crystal, symmetry, system, lab value, functional, remark, calculated bandgap [eV]
YScN2, C2, -, -, HSE06, -, 1.02
Zn4SbP3Cl4, Cm, -, -, PBEsol0, -, 2.04
RuO4, C2/c, -3% biaxial (100) strain at constant perpendicular cell length, -, SCAN, -, 2.44
Zr4HfSiN2, P-6m2, ε_biax = -1.2% in the (0001) plane, -, mBEEF, -, 0.00
LiS, P63/mmc, -, -, PBEsol, -, 0.93
Nb7Sn, I4/mmm, ε_biax = +2.4% in the (110) plane, -, SCAN, -, 0.00
ZrTiSn2Se2, P4mm, at 2 GPa, -, LAK, -, 0.00
In3Ga3PAs5, R3, +0.5% strain applied along the [0001] axis, -, r2SCAN0, -, 1.39
BCl3, P63/m, external pressure of 8 GPa, -, B3LYP, -, 5.64
Ruddlesden-Popper Sr2SnO4, I4/mmm, -1% uniaxial strain along [110], "unstrained Sr2SnO4 (Cmce): optical gap = 4.6 eV (roughly, at an unstated temperature, by optical absorption)", r2SCAN, -, 3.57
Ag, Im-3m, "+3.6% strain along the [001] axis, no transverse cell relaxation", "unstrained Ag (phase not stated): band gap = 0 eV (a metal, no gap)", HSE06, -, 0.00
In6WO12, R-3, ε_biax = +1.6% in the (10-10) plane, -, HSE06, -, 3.51
CdZn4Te5, R-3m, -, -, PBEsol, -, 0.00
Ti2VSe6, C2/m, -, -, HSE06, -, 0.00
In2Al4As3Sb3, P3m1, -, -, PBEsol+SOC, doubtful: the gap is so narrow that the bands may be crossed or inverted, 0.05
C6H10Cl4N4Pt, P-1, at 0.5 GPa, -, HISS, -, 4.71
Al7N2P2As3, Cm, on the lattice of Ga7N2P2As3, -, PBEsol, -, 0.85
B20 CoGe, -, ε_biax = -1.2% in the (001) plane, "unstrained CoGe (P213): band gap = 0 eV (metallic, no gap)", vdW-DF2, -, 0.00
BaPdRhGe2, F222, external pressure of 0.5 GPa, -, LDA, -, 0.00
Ti3Pb, Pm-3m, -, -, WC, -, 0.00
L12 CrPt3, Pm-3m, -, -, HSE12s, -, 0.00
RbLaS2, R-3m, lattice fixed to that of RbLaSe2, "RbLaS2 (R-3m): optical gap = 3.84 eV (at room temperature, from photoluminescence excitation spectra, on an Eu-doped single crystal)", HSE06, -, 3.64
ordered Sc2Ni3Sn0.5Ge1.5, Pm, external pressure of 4.5 GPa, -, PBEsol, -, 0.00
Ta2SnO6, C2/c, ε_biax = -1.5% in the (010) plane, -, HSE06, -, 3.02
CoNi3Se2S2, Cmm2, -, -, PBEsol+DMFT, -, 0.00
Pt2Ni, Immm, nonmagnetic calculation, -, r2SCAN, -, 0.00
CaPt2AlGa, P4/nmm, -, -, MS-B86bl, -, 0.00
ZrPt5Co2, I4/mmm, moments aligned ferromagnetically, -, PBEsol, -, 0.00
L12 Fe3Ge, -, ε_biax = +1% in the (001) plane, -, PBEsol, -, 0.00
AgAlTe2, Pmn21, -, "AgAlTe2 (I-42d): band gap = 2.27 eV (300 K, room-temperature measurement quoted from Tell et al.)", HSE12, -, 0.87
YRhH6, R-3m, -1% strain applied along the [0001] axis, -, HSE06, -, 1.95
SrLuFe2O5, P4/mmm, -, -, PBEsol, -, 0.00